orthorhombic ZnGeN2 (Pna21, #33) | r2SCAN+D4 | heat of formation -0.40 eV atom⁻¹
Ti2CS (P63/mmc) | r2SCAN+D4 | heat of formation -1.47 eV atom⁻¹
Pt2B (P63/mmc, #194) | revTPSS | heat of formation -0.17 eV atom⁻¹
TiCl4 (P21/c, #14) | BEEF-vdW, with its ensemble's spread | heat of formation -1.77 eV atom⁻¹
full-Heusler Ru2VSi | HSEsol | heat of formation -0.91 eV atom⁻¹
hexagonal Laves phase ZrAl2 | optB86b-vdW | heat of formation -0.55 eV atom⁻¹ [observed: formation enthalpy = -168.9 kJ/mol (C14 Laves, MgZn2 type (hP12), 298 K, solution calorimetry in liquid Al)]
B33 HfPt (Cmcm) | vdW-DF2 | heat of formation -1.14 eV atom⁻¹ [observed: formation enthalpy = -226 kJ/mol, or -1.171 eV/atom (experimental value quoted from Gachon et al.)]
KV4O10 (Cmcm) | vdW-DF-cx | heat of formation -2.44 eV atom⁻¹
Re2P (Pnma, #62) | BEEF-vdW | heat of formation -0.28 eV atom⁻¹
cubic KMnF3 | B3LYP | heat of formation -3.07 eV atom⁻¹
CaC2-type KO2 | HSE06+D3 | heat of formation -0.92 eV atom⁻¹ [observed: formation enthalpy = -284.51 kJ/mol (single crystal, 298.15 K, solution calorimetry)]
Fe2P-type Pd2Ge | revPBE | heat of formation -0.52 eV atom⁻¹
KEuSiS4 (P21, #4) | rev-vdW-DF2 | heat of formation -1.36 eV atom⁻¹
LiFePO4 (Pnma, #62) | r2SCAN | heat of formation -2.23 eV atom⁻¹ [observed: formation enthalpy = -1616 kJ/mol (high-temperature drop calorimetry)]
MgCu2-type LaAl2 | r2SCAN | heat of formation -0.54 eV atom⁻¹ [observed: formation enthalpy = -150.7 kJ/mol, or -0.5206 eV/atom]
orthorhombic YFeO3 (Pnma) | vdW-DF-cx | heat of formation -2.58 eV atom⁻¹